First-principles data

ZnSrCl₄ [I4₁/a, tetragonal] was studied in a hybrid's calculation of manganese's light (HSE06 ΔSCF on r2SCAN+U's structure, scaled to measurement), where its energy of Mn²⁺'s emission equals 2.29 eV.